Calculated properties

Task: estimate the PBE+U result for CaMgV2O6 (Cmcm).
Answer: maximum atom-resolved spin moment 0.990 Bohr magnetons

Q: What does PBE+U give for KNa2NiF5 (P4/mbm)?
A: The maximum atom-resolved spin moment is 1.780 Bohr magnetons.

Task: estimate the PBEsol+U result for Cr2O3 (R-3c) (+1% biaxial strain in the (0001) plane, other dimensions held).
Answer: maximum atom-resolved spin moment 2.942 Bohr magnetons
When unstrained Cr2O3 (R-3c) is measured, the ordered moment is 2.48 μB (for Cr, spherical neutron polarimetry).

Q: What does LDA+U give for WV2MoO10 (P-4) (ε = +2% along [100], all other strain components zero)?
A: The maximum atom-resolved spin moment is 0.987 Bohr magnetons.

Q: What does PBE+U give for K2MnSe2O7 (P-421m)?
A: The maximum atom-resolved spin moment is 4.580 Bohr magnetons.

Task: estimate the PBEsol result for spinel iron chromium sulfide (Fd-3m) ((001) biaxial strain, ε = -1.5%) (remark: not the ground state).
Answer: maximum atom-resolved spin moment 2.966 Bohr magnetons
Measurements on FeCr2S4 (Fd-3m) find an ordered moment of 4.2 μB (for Fe, at 4.2 K, by neutron diffraction, on a powder).

Q: What does PBE give for LaVGe3 (P63/mmc)?
A: The maximum atom-resolved spin moment is 0.000 Bohr magnetons.

Q: What does PBE+U give for SbNi2GaO6 (R3)?
A: The maximum atom-resolved spin moment is 1.770 Bohr magnetons.

Q: What does revTPSS give for SbFeO3 (R3c)?
A: The maximum atom-resolved spin moment is 3.757 Bohr magnetons.

Task: estimate the HSE06 result for MnSe2 (manganese diselenide) (Pa-3).
Answer: maximum atom-resolved spin moment 1.197 Bohr magnetons
When MnSe2 (pyrite, Pa-3) is measured, the ordered moment is 5 μB (for Mn).

Q: What does PBE+U give for franklinite (zinc ferrite) (magnetic ordering: ferromagnetic) (remark: doubtful)?
A: The maximum atom-resolved spin moment is 4.154 Bohr magnetons.
In experiments on ZnFe2O4 (spinel, Fd-3m), the ordered moment is 4 μB (for Fe, extrapolated to 0 K).

Q: What does PBE+U give for Mn6PbO8 (Fm-3m)?
A: The maximum atom-resolved spin moment is 4.350 Bohr magnetons.